First-principles data

- Rh4TiMg3 in P4/mmm, point defect Cu_Rh, 1/16 substitution: r2SCAN a-axis lattice constant 4.343 Å, cell parameter along the c axis 6.192 Å, average bond length at the dopant site (14 nearest neighbors) 2.846 Å, relative change in mean atomic volume 0.038 %
- V2HfO6 in C2/m, point defect Fe_V, 1/6 substitution: HSE06 a-axis lattice constant 10.43 Å, unit-cell edge length b 3.379 Å, cell parameter along the c axis 7.075 Å, average bond length at the dopant site (5 nearest neighbors) 1.954 Å, relative change in mean atomic volume 0.981 %
- HgP2 in Pna2_1, point defect Cd_Hg, with 12.5% cadmium: HSE06 a-axis lattice constant 9.863 Å, unit-cell edge length b 5.436 Å, cell parameter along the c axis 5.169 Å, average bond length at the dopant site (4 nearest neighbors) 2.583 Å, relative change in mean atomic volume 0.230 %
- NiCeAs in P-6m2, point defect Sb_As, 1/8 substitution: PBEsol a-axis lattice constant 4.090 Å, cell parameter along the c axis 3.901 Å, average bond length at the dopant site (3 nearest neighbors) 2.463 Å, relative change in mean atomic volume 2.131 %
- Au2EuGe2 in I4/mmm: PBEsol a-axis lattice constant 4.419 Å, cell parameter along the c axis 10.34 Å, D_calc 11.37 g/cm3, mean nearest-neighbour distance 2.687 Å, separation of the closest pair of atoms 2.443 Å [measured: a = 4.473, c = 10.34 Å (single crystal, single-crystal X-ray diffraction)]
- Sn4Ag in Ccce: r2SCAN a-axis lattice constant 6.469 Å, unit-cell edge length b 12.28 Å, cell parameter along the c axis 6.484 Å, D_calc 7.515 g/cm3, mean nearest-neighbour distance 2.909 Å, Ag–neighbour distance averaged over the 8 closest atoms 2.910 Å
- NiIrSr2 in R3m: r2SCAN a-axis lattice constant 4.179 Å, cell parameter along the c axis 24.36 Å
- Cr3Mo4 in I4/mmm: r2SCAN a-axis lattice constant 3.031 Å, cell parameter along the c axis 21.19 Å, D_calc 9.210 g/cm3, mean nearest-neighbour distance 2.594 Å, separation of the closest pair of atoms 2.562 Å
- CoTaTi2 in P4/mmm: r2SCAN a-axis lattice constant 2.996 Å, cell parameter along the c axis 6.775 Å, D_calc 9.165 g/cm3, mean nearest-neighbour distance 2.647 Å, Co–neighbour distance averaged over the 8 closest atoms 2.576 Å
- IrRu in I4_1/amd: r2SCAN a-axis lattice constant 3.819 Å, cell parameter along the c axis 7.637 Å, D_calc 17.49 g/cm3, mean nearest-neighbour distance 2.700 Å, separation of the closest pair of atoms 2.700 Å
- CaCuO2 in P4/mmm, Ir substituting for Cu, 1 in 8: r2SCAN a-axis lattice constant 3.859 Å, cell parameter along the c axis 3.182 Å, average bond length at the dopant site (4 nearest neighbors) 1.956 Å, relative change in mean atomic volume 1.891 %
- Ni9W4 in R-3m: r2SCAN a-axis lattice constant 4.625 Å, cell parameter along the c axis 25.06 Å, D_calc 13.56 g/cm3, mean nearest-neighbour distance 2.386 Å, separation of the closest pair of atoms 2.295 Å